DFT (LDA) run on ST12 Ge finished: volume = 19.8 Å³ per atom [experimental value: volume = 20.45 Å³/atom (diffraction)]
DFT-PBE run on W5Ge3 (I4/mcm) finished: volume = 15.4 Å³ per atom
PET-OMAD-S (machine-learned potential) run on rock-salt LiCl finished: volume = 16.2 Å³ per atom [experimental value: volume = 17.00 Å³/atom (diffraction)]
DFT (LDA) run on hawleyite (CdS), under biaxial strain of +3% in the (001) plane finished: volume = 24.4 Å³ per atom [experimental value: unstrained CdS (F-43m): volume = 24.81 Å³/atom (diffraction)]
DFT-PBE run on ordered Sc0.8In0.2N (R-3m, #166) finished: volume = 11.8 Å³ per atom
DFT-PBEsol run on NbTi4N5 (R-3m) finished: volume = 9.5 Å³ per atom
EAM (force field) run on Ni2Al3 (R-3m, #166), under biaxial strain of +2% in the (11-20) plane finished: volume = 14.8 Å³ per atom
DFT-PBE run on Hf3P2S3 (P-62m, #189), under biaxial strain of +1% in the (0001) plane finished: volume = 19.8 Å³ per atom
PET-MAD-S 1.6 (machine-learned potential) run on In2Ag2SSe3 (C2, #5), -1.5% strain applied along the [100] axis finished: volume = 26.7 Å³ per atom
optB88-vdW run on NbSSe (R3m, #160) finished: volume = 21.0 Å³ per atom
DFT-PBE run on alpha-AlLiO2, +2.4% strain applied along the [1-100] axis finished: volume = 8.4 Å³ per atom [experimental value: unstrained AlLiO2 (P41212): volume = 10.43 Å³/atom (345 K, diffraction)]
PET-OMat-S (machine-learned potential) run on Sn2Au3Co3 (P-6m2, #187), under biaxial strain of +3% in the (0001) plane finished: volume = 16.9 Å³ per atom
PET-OMat-S (machine-learned potential) run on NbTaC (P-3m1, #164), under biaxial strain of +1.5% in the (11-20) plane finished: volume = 14.4 Å³ per atom
PET-OMat-S (machine-learned potential) run on NbTaO5 (P21/m, #11) finished: volume = 14.4 Å³ per atom
PET-OMat-S (machine-learned potential) run on GaAl2P2As (P3m1, #156) finished: volume = 21.7 Å³ per atom
SevenNet-l3i5 (machine-learned potential) run on TiTa2NbC4 (Cm), +3% biaxial strain in the (010) plane finished: volume = 11.5 Å³ per atom
PBEsol+D3(BJ) run on ordered ZnS0.6Se0.4 (R3m, #160) finished: volume = 19.8 Å³ per atom
DFT-PBE run on CdFe4Mn2Ge (R-3m, #166) finished: volume = 12.7 Å³ per atom
DFT-PBE run on GaNi2Y4Tb2 (Immm, #71) finished: volume = 24.8 Å³ per atom
rigid-ion Morse (force field) run on SnTiBa2O6 (Fm-3m, #225) finished: volume = 13.4 Å³ per atom
LAK run on In2Ag9Au (Cmmm, #65) finished: volume = 20.0 Å³ per atom
DFT (r2SCAN) run on YGaP2 (P3m1, #156) finished: volume = 25.8 Å³ per atom
PBE+D3 run on B2NP (P-6m2, #187), at p = 1.5 GPa finished: volume = 12.0 Å³ per atom
r2SCAN+D3(BJ) run on HfZr3O8 (Cmmm) finished: volume = 12.7 Å³ per atom